We ran LDA on CaMg₂Bi₂ (space group P3̄m1, no. 164) and found that its formation enthalpy is -0.6 eV atom⁻¹.
We ran r²SCAN+rVV10 on Ba₄B₁₁O₂₀F (space group Cmc2₁, no. 36) and found that its formation enthalpy is -2.9 eV atom⁻¹.
We ran PET-OMATPES (a learned potential that was trained on r²SCAN), at its own relaxed structure and not DFT's on gadolinium monosilicide (space group Pnma, no. 62) and found that its formation enthalpy is -0.9 eV atom⁻¹.
We ran r²SCAN+D4 on SbSBr (space group Pnma) and found that its formation enthalpy is -0.5 eV atom⁻¹.
We ran rev-vdW-DF2 on half-Heusler HfCoSb (space group F4̄3m, no. 216) and found that its formation enthalpy is -0.7 eV atom⁻¹.
We ran PBE0 on Pb2V2O5(SeO3)2 (space group P-1) and found that its formation enthalpy is -1.6 eV atom⁻¹.
When cerussite (lead(II) carbonate) (space group Pnma, no. 62) is calculated with r²SCAN, the formation enthalpy is -1.5 eV atom⁻¹. Experimentally, PbCO3 (Pnma) has a formation enthalpy of -699.2 kJ/mol (cerussite, 298.15 K).
When LaAu (space group Pnma, no. 62) is calculated with HSE06, the formation enthalpy is -0.8 eV atom⁻¹.
We ran B3LYP on chiolite Na₅Al₃F₁₄ and found that its formation enthalpy is -3.6 eV atom⁻¹. Experimentally, it has a formation enthalpy of -7580 kJ/mol (298 K, thermochemical tables).
We ran rev-vdW-DF2 on CsSmCdSe₃ (space group Cmcm, no. 63) and found that its formation enthalpy is -1.4 eV atom⁻¹.
When platinous sulfide (space group P4₂/mmc, no. 131) is calculated with PBE, the formation enthalpy is -0.4 eV atom⁻¹. In experiments on PtS (P42/mmc), the formation enthalpy is -81.6 kJ/mol (cooperite).
We ran r²SCAN, corrected for spin-orbit coupling on 1T-CrTe2 (space group P-3m1) and found that its formation enthalpy is -0.4 eV atom⁻¹.
When niobium triselenide (space group P2₁/m, no. 11) is calculated with revPBE (remark: it relaxed far from the starting structure), the formation enthalpy is -0.6 eV atom⁻¹.
When Ba₃Ta₂Se₉ (space group P2₁/c, no. 14) is calculated with rVV10, the formation enthalpy is -1.3 eV atom⁻¹.
We ran revPBE+D3 on rhenium monosilicide (space group P2₁3, no. 198) and found that its formation enthalpy is -0.5 eV atom⁻¹. In the lab, it shows a formation enthalpy of -52.7 kJ/mol (298 K).
We ran PBEsol on Re₃B (space group Cmcm, no. 63) and found that its formation enthalpy is -0.2 eV atom⁻¹.
When ZrIrSn (space group P6̄2c, no. 190) is calculated with r²SCAN, corrected for spin-orbit coupling, the formation enthalpy is -0.8 eV atom⁻¹.
We ran r²SCAN+rVV10 on NaBa₂Cu₃S₅ (space group C2/m, no. 12) and found that its formation enthalpy is -1.2 eV atom⁻¹.
When Sc2Al (space group P63/mmc) is calculated with MACE-MPA-0 (a learned potential that was trained on PBE), at its own relaxed structure and not DFT's, the formation enthalpy is -0.3 eV atom⁻¹.
We ran BLYP on delafossite AgInO2 (space group R-3m) and found that its formation enthalpy is -1.1 eV atom⁻¹.
When CsCl-type thallium monochloride is calculated with r²SCAN+D4, the formation enthalpy is -1.2 eV atom⁻¹. Experiment gives TlCl (Pm-3m) a formation enthalpy of -204.1 kJ/mol (298 K).
When hemimorphite (Zn₄Si₂O₇(OH)₂·H₂O) is calculated with PBE0, the formation enthalpy is -1.8 eV atom⁻¹. In the lab, it shows a formation enthalpy of -3865 kJ/mol for Zn4Si2H4O10 (298.15 K, melt solution calorimetry).
We ran r²SCAN0 on tetragonal potassium azide and found that its formation enthalpy is -0.1 eV atom⁻¹. In experiments on it, the formation enthalpy is -0.33 kcal/mol.
When wurtzite CdSe (space group P63mc) is calculated with BEEF-vdW, the formation enthalpy is -0.6 eV atom⁻¹. In the lab, CdSe (P63mc) shows a formation enthalpy of -142 kJ/mol (α, 298.15 K, third-law evaluation of vapour pressures, Knudsen torsion effusion).
We ran vdW-DF2 on FeB-type lanthanum monosilicide and found that its formation enthalpy is -0.6 eV atom⁻¹. As measured, LaSi (Pnma) has a formation enthalpy of -0.65 eV/atom (298 K).
When manganese distannide (space group I4/mcm, no. 140) is calculated with rVV10, the formation enthalpy is 0.1 eV atom⁻¹. As measured, it has a formation enthalpy of -27.4 kJ/mol (tetragonal, 298 K).
When delafossite palladium cobalt oxide is calculated with MS2, the formation enthalpy is -1.2 eV atom⁻¹.
We ran LDA on TlTaS3 (space group Pnma) and found that its formation enthalpy is -0.8 eV atom⁻¹.
We ran HSE06 on CrB-type ZrPd and found that its formation enthalpy is -0.8 eV atom⁻¹. Experiment gives ZrPd (Cm) a formation enthalpy of -122.6 kJ/mol (high-temperature mixing calorimetry at 1400 K).
When orthorhombic silicon(IV) selenide is calculated with PBEsol, the formation enthalpy is -0.4 eV atom⁻¹. Experiment gives SiSe2 (Ibam) a formation enthalpy of -180 kJ/mol (298 K, thermochemical tables).
When C15 ZrZn₂ is calculated with LAK, the formation enthalpy is -0.4 eV atom⁻¹. In experiments on it, the formation enthalpy is -148 kJ/mol (298 K).
We ran r²SCANh on LaNi₁₂B₆ (space group Cmc2₁, no. 36) and found that its formation enthalpy is -0.4 eV atom⁻¹.